Simulation summary

TlAl3B4O12 in R32, no. 155 by DD-r²SCANH with spin-orbit coupling -> excess of the least direct gap over the band gap by DD-r2SCANH 0.19 eV
Rb2CdSe2O6 in R-3m, no. 166 by hybrid DFT (HSE06) -> volume 17.5 Å³ per atom [experiment: volume = 17.07 Å³/atom (298 K, diffraction)]
OsP3 in P21/c by DFT (r2SCAN) -> density 7.66 g/cm³, energy above competing phases 53 meV/atom, cohesive energy 5.05 eV/atom
LiP2 in P2/m by DFT (r2SCAN) -> density 1.99 g/cm³, cohesive energy 3.14 eV/atom